* Y4C3 (space group I-43d): r2SCAN formation energy -0.39 eV per atom
* Ho3Au3Sb4 (space group I-43d): r2SCAN formation energy -0.91 eV per atom
* samarium pyrogermanate (space group C2/m): r2SCAN formation energy -2.78 eV per atom
* SrLaInO4 (space group Pca21): r2SCAN formation energy -2.83 eV per atom
* ScNbNi2Sn2 (space group R3m): r2SCAN+rVV10 formation energy -0.59 eV per atom
* SrV4O10 (space group P-1): r2SCAN formation energy -2.76 eV per atom
* TiTeSe (space group P3m1): optB86b-vdW formation energy -0.94 eV per atom
* MgGa5 (space group P-62m): r2SCAN formation energy 0.07 eV per atom
* ScSbO4 (space group Cmmm): r2SCAN+rVV10 formation energy -2.62 eV per atom
* NaOCN (space group R3m): r2SCAN+rVV10 formation energy -1.06 eV per atom [expt.: formation enthalpy -405 kJ/mol, or -1.05 eV/atom (298.15 K, critically evaluated thermochemical data)]
* Pu5Ru2Pt (space group I4/mcm): r2SCAN formation energy -0.42 eV per atom
* Bi16TiSn15O56 (space group P-1): r2SCAN formation energy -1.67 eV per atom